Computed values

reaction 1/3 Ru(s) + Zn(C2H5)2(g) → 1/3 RuZn3(s) + 3/2 C(s) + 5/2 CH4(g)
functional: r2SCAN+rVV10//rev-vdW-DF2
remark: this method missed its lab check, putting depositions too far uphill
electronic reaction energy: -2.72 eV
reaction free energy with each gas at 1 bar (200 °C): -3.47 eV
reaction free energy with each gas at 1 bar (300 °C): -3.61 eV
reaction free energy with each gas at 1 bar (400 °C): -3.74 eV

gas-phase reaction AuMe(PH3) → AuMe + PH3
functional: a collision-limit estimate on CCSD(T)//PBE0-D3(BJ)
remark: not checked against measurements
log10 of an upper bound on the high-pressure rate constant in s⁻¹ (200 °C): 1.9
log10 of an upper bound on the high-pressure rate constant in s⁻¹ (300 °C): 4.6
log10 of an upper bound on the high-pressure rate constant in s⁻¹ (400 °C): 6.4

Ru(0001) surface, no adsorbates or surface termination groups, reaction WF5* → WF4* + F* (further dissociation; following WF6 → WF5* + F*; the grafted W is bonded to three Ru of the surface), 1.01 nm² supercell
functional: transition-state theory on r2SCAN+rVV10
remark: not checked against measurements
log10 of the rate constant of crossing the barrier in s⁻¹ (100 °C): 10.1
log10 of the rate constant of crossing the barrier in s⁻¹ (200 °C): 10.7
log10 of the rate constant of crossing the barrier in s⁻¹ (300 °C): 11.2
log10 of the rate constant of crossing the barrier in s⁻¹ (400 °C): 11.5

cubic In2O3, N-Si pair (N_O–Si_In), charge +3, C1 symmetry, local vibrational mode: the 5th highest of 6, mostly of atoms other than the defect's N and Si, in a phonon gap
functional: r2SCAN
remark: its lab check passed, but had no case like this
harmonic wavenumber: 277 cm-1
harmonic wavenumber (³⁰Si in place of ²⁸Si at the defect's Si): 276 cm-1

zinc-blende BP in F-43m, Mo on the B site
functional: r2SCAN with HSE06 band edges
highest stable charge: 1 e
lowest stable charge: -1 e

tetragonal AlPt3 in P4/mbm
functional: optB88-vdW//rev-vdW-DF2
formation energy: -0.70 eV per atom
measured: formation enthalpy = -280 kJ/mol, or -0.7255 eV/atom (quoted from the de Boer 1988 and Pretorius 1991 compilations)

the gas-phase dissociative electron attachment e⁻ + TeCl → Te⁻ + Cl
functional: PBE0-D3(BJ)//ωB97X-D3(BJ)
remark: not checked against measurements
thermochemical threshold energy at 0 K: 0.81 eV

a-InGaZnO (In:Ga:Zn = 2:1:1), Ga atom (bonded to 4 O; 3.85 Å from the defect) at an O vacancy (charge +2; the missing O was bonded to 3 In and 1 Zn; nearest metals Zn at 2.1 Å, In at 2.2 Å, In at 2.8 Å, In at 2.9 Å and Ga at 3.1 Å)
functional: LAK on r2SCAN geometries
remark: such values missed their lab check; a learned potential made the glass; includes a lasting rearrangement of the glass
quadrupole coupling C_Q of ⁷¹Ga: 14.1 MHz

H interstitial in a TaN(001)/amorphous HfO2/TaN(001) stack containing 4.8 additional O per nm², 1.8 Å from the terminating plane of the electrode at interface 1, density per area 8.0×10¹³ cm⁻²
functional: HSE06
remark: one site in one model
number of Bader electrons that the electrode gains from the defect: -0.41
Bader charge of the H atom: -0.47 e

a-InGaZnO (In:Ga:Zn = 1:2:1), O atom (bonded to 2 Ga and 1 Zn; 2.57 Å from the defect) at interstitial H (charge +1; as a hydroxyl; nearest metals Zn at 2.4 Å, In at 2.6 Å, In at 2.6 Å, Ga at 2.9 Å and Ga at 3.0 Å)
functional: r2SCAN
remark: such values missed their lab check; a learned potential made the glass
quadrupole coupling C_Q of ¹⁷O: 4.96 MHz
field-gradient asymmetry η: 0.16

Si(110) surface with each topmost Si atom bonded to one H atom, etch step (*Si)(*SiH)2Si(OH) + H2O(g) + NH3(g) → (*Si)(*SiH)Si(OH)2 + *SiH2 + NH3(g) (H2O breaking the Si-Si chain bond, with NH3 as the proton's relay), cell area 1.25 nm²
functional: r2SCAN+rVV10
remark: its k-points omit Γ, so the gap may be too wide
highest occupied level of the slab (before the step, relative to vacuum): -5.38 eV
lowest unoccupied level of the slab (before the step, relative to vacuum): -3.31 eV
highest occupied level of the slab (after the step, with any gaseous product gone, relative to vacuum): -5.09 eV

amorphous Al2O3 surface bearing 7.2 OH groups per nm², reaction C5H9O2* + H2 → tBuCOOH + H* at a full inhibitor layer of pivalic acid (bound by tBuCOOH + OH* → C5H9O2* + H2O; 3.6 per nm²), surface cell area 1.11 nm², p = 10 Pa
functional: transition-state theory on optB88-vdW//r2SCAN+rVV10
remark: r2SCAN+rVV10 missed its lab check on layers' densities and losses; one patch of a glass that a learned potential made; the slab has a lower form
Arrhenius activation energy of desorption of the gaseous product (250 °C): 1.30 eV
log10 of the rate constant of desorption of the gaseous product in s⁻¹ (250 °C): 6.7

decomposition of the AlH adsorbate to Al and H adatoms on rhodium (111)
functional: harmonic transition-state theory on rev-vdW-DF2
remark: this method missed its lab check on barriers; an earlier saddle may be higher
log10 of the forward rate constant in s⁻¹ (200 °C): 12.2
log10 of the forward rate constant in s⁻¹ (300 °C): 12.4
log10 of the forward rate constant in s⁻¹ (400 °C): 12.5
log10 of the backward rate constant in s⁻¹ (300 °C, per site at unit coverages): 11.1

amorphous Si3N4 with surface densities of 4.3 NH2 and 4.3 NH per nm², reaction PH3 → PH2* + H* (with the H going to the surface's N, opening one of the surface's Si-N bonds), surface cell area 1.16 nm², p = 10 Pa
functional: transition-state theory on r2SCAN+rVV10
remark: this method missed its lab check on sticking probabilities; an unconfirmed saddle; its edge-sharing tetrahedra may be unusually reactive; one patch of a glass that a learned potential made; the product can fall back, so it assumes a further step that takes 1 s; the saddle may be that of another motion; the slab has a lower form; with estimated vibrations
log10 of the net rate per site in s⁻¹, ignoring competing reactions (150 °C): -13.0
log10 of the net rate per site in s⁻¹, ignoring competing reactions (250 °C): -12.7
log10 of the net rate per site in s⁻¹, ignoring competing reactions (350 °C): -12.5
log10 of the net rate per site in s⁻¹, ignoring competing reactions (450 °C): -12.3

non-crystalline SiC hydrogenated to 42 at.% H (cell formula Si40C44H60), reaction Si-C + NH3 → Si-NH2 + H-C of one molecule with one Si-C bond, one representative site: d(Si–C) = 1.88 Å, attacked Si neighbors 4 C, leaving C neighbors 2 H + 2 Si, ∠Si–C–X = 107°, 108°, 111° from this bond
functional: rev-vdW-DF2 on r2SCAN+rVV10 geometries
remark: the same calculation in r2SCAN+rVV10 missed its lab check on reaction energies; the glass is a bond-switching model
reaction energy (from the free gas and the empty glass, negative if favourable): 1.31 eV

Hf-doped rutile TiO2 (1 Hf replacing Ti in 8 formula units), (110) epitaxial film at a biaxial misfit strain of +2%, C2/m phase
functional: r2SCAN+rVV10
remark: not checked against measurements; for one orientation of the dopants; its symmetry isn't settled
effective coordination number of Hf: 6
largest displacement of Hf from its ideal site: 0.00 Å
largest displacement of O from its ideal site: 0.11 Å

CH2CH* → C2H2* + H* on Mo(321)
functional: rev-vdW-DF2
C-H distance in the transition state (breaking bond): 1.39 Å
magnitude of the transition state's imaginary frequency (rigid slab): 505 cm-1
net Bader charge on the adsorbate in the transition state: -1.15 e
zero-point correction to the forward barrier: -0.08 eV

an isolated pair of neutral Os and Bi atoms, lowest electronic state found, relative to the separate atoms
functional: scalar-relativistic r2SCAN
remark: not checked against measurements
interaction energy (0.45 Å apart): 8212.6 eV
interaction energy (0.5 Å apart): 5704.8 eV
interaction energy (0.6 Å apart): 2981.6 eV
interaction energy (0.7 Å apart): 1676.7 eV
interaction energy (0.8 Å apart): 984.9 eV
interaction energy (0.9 Å apart): 599.7 eV

β-Ga2O3 in C2/m, Li on the Ga site, tetrahedrally coordinated Ga site, charge state -2, free-carrier scattering neglected, defect concentration 1 × 10²⁰ cm⁻³
functional: PBEsol (partly with r2SCAN force constants) + T-matrix and Boltzmann transport
remark: the same calculation in r2SCAN missed its lab check on dopants that give free carriers; the defect's scattering is probably a little low; the change in the bonds probably reaches beyond the atoms calculated; the longest shear waves are probably too slow
mean phonon-defect scattering rate from the force-constant change alone (1 THz): 0.47 ns⁻¹

aq. HO2⁻ oxidation of Si(SiH3)2(OH)-SiH3 (Si-Si bond, Si cluster model), microsolvated by 2 additional H2O, c(etchant) = 1 mol/L, oxidation in multiple steps
functional: ωB97M-V/SMD//B3LYP-D4
remark: this method missed its lab check
electronic energy of the reactant complex relative to the separated reactants: -71.6 kJ/mol
electronic energy of the first transition state relative to the separated reactants (Si-O forms): -46.7 kJ/mol
electronic energy of the intermediate relative to the separated reactants (adduct): -60.0 kJ/mol
electronic energy of the second transition state relative to the separated reactants (Si-O forms, Si-Si breaks, O-O breaks and H transfer): -51.1 kJ/mol
electronic energy of the product complex relative to the separated reactants: -589.7 kJ/mol

the reaction SiBr3* → SiBr2* + Br* on Si/Ti-terminated C54-TiSi2(131) (axes a < b < c)
functional: r2SCAN+rVV10//rev-vdW-DF2
remark: the same calculation in rev-vdW-DF2 missed its lab check; a reactant or product has no intact minimum; further bonds break past the saddle
activation barrier from the adsorbed reactant: 0.11 eV

wurtzite GaN with 8.33% Gd on the cation sublattice, (0001) film, +2% biaxial strain, one Ga44Gd4N48 SQS, single-domain
functional: LDA
remark: not checked against measurements
piezoelectric constant e33: 1.41 C/m²
piezoelectric constant e31: -0.36 C/m²
piezoelectric constant e15: -0.21 C/m²
piezoelectric constant e31,f of a clamped film: -0.82 C/m²

amorphous InGaO_x (In/Ga = 1/2), O atom (bonded to 2 Ga at 1.80 to 1.82 Å), defect-free quenched configuration #2
functional: HSE06 on r2SCAN geometries
remark: such values missed their lab check; a learned potential made the glass
quadrupole coupling C_Q of ¹⁷O: -5.57 MHz

a-InGaZnO (In:Ga:Zn = 1:3:2), O atom (bonded to 1 In, 1 Ga and 1 Zn; 3.29 Å from the defect) at interstitial H (charge +1; as a hydroxyl; nearest metals Zn at 2.4 Å, Ga at 2.4 Å, In at 2.7 Å, Zn at 3.1 Å and In at 3.1 Å)
functional: r2SCAN
remark: not checked against measurements; a learned potential made the glass; without the cell's charged background, about 0.2 eV higher per unit of positive charge; with the core hole its sign may differ
initial-state O 1s binding-energy shift (relative to its element's mean in the defect-free film): 0.24 eV
initial-state O 1s binding-energy shift (relative to the same atom without the defect): 0.37 eV

magnesium- and silicon-codoped wurtzite AlN, with 8.33% and 8.33% of cation sites occupied, respectively, (0001) film, equibiaxial strain +1%, one SQS realization, cell contents Al40Mg4Si4N48
functional: r2SCAN+rVV10
remark: not checked against measurements
static permittivity perpendicular to c (at fixed strain): 8.13
static permittivity along c (at fixed strain): 9.50

an adlayer of CoCp on Co/Si-terminated CoSi2(110), 1.21 nm² cell
functional: RPBE//rev-vdW-DF2
remark: not checked against measurements; the program warned about an electronic state
mean formation energy per adsorbate (4.9 per nm², against Co(s), CH4(g) and H2(g)): 7.41 eV

α-cristobalite SiO2(101) surface with 4.9 single silanol groups per nm², band of the torsion of OH bonded to Si (2 modes per cell) at the reacting site after the step O-SiH2I* + H2O → O-SiH2(OH)* + HI (earlier: SiH2I2 binds at O-H and loses I as HI), 1.6 nm² surface cell
functional: r2SCAN+rVV10
remark: the product may have lower forms; less sure, as it couples to atoms that were held
share of the named motion in the band: 75 %

Ta-doped 2H-WS2 (P63/mmc, 12.5% of W sites substituted, 2.3×10²¹ cm⁻³), bulk layered host at its undoped r2SCAN+rVV10 lattice constants, regularly spaced neutral dopants, without spin-orbit effects
functional: r2SCAN on r2SCAN+rVV10 geometries
remark: not checked against measurements
number of free holes per dopant: 1

the gas-phase dissociative ionization e⁻ + ZrCl3(OSiH3) → ZrCl2(OSiH3) + Cl⁺ + 2 e⁻
functional: PBE0-D3(BJ)//ωB97X-D3(BJ)
remark: not checked against measurements
thermochemical threshold energy at 0 K: 17.93 eV

B- and P-doped silica glass with B:P:Si = 3:2:14 (simulated as Si28B6P4O75), reaction Si-O + H2 → Si-H + H-O of one molecule with one Si-O bond, one bond chosen as representative, 1.61 Å long, coordination 4 O at the attacked Si and 2 Si at the leaving O, angle at that O 137°
functional: rev-vdW-DF2 on r2SCAN+rVV10 geometries
remark: the same calculation in r2SCAN+rVV10 missed its lab check on reaction energies; the glass is a bond-switching model
reaction energy (from the free gas and the empty glass, negative if favourable): 1.32 eV

orthorhombic PdTiSi in Pnma, after r2SCAN structural relaxation, unit cell with b < a < c
functional: r2SCAN + SOC
mean Fermi velocity: 2.34 ×10⁵ m/s

Ir self-diffusion along the coincidence interface of Ir(111) with N-terminated WC-type TaN(0001), 16:13 coincidence cell, rotation angle 13.9°, TaN strained by 2.7% and 2.7%
functional: r2SCAN
remark: this method missed its lab check; an idealized interface
activation energy including any defect formation (along [-101]): 2.13 eV
activation energy including any defect formation (along [1-21]): 2.13 eV
activation energy in the easiest direction minus the bulk's: -2.19 eV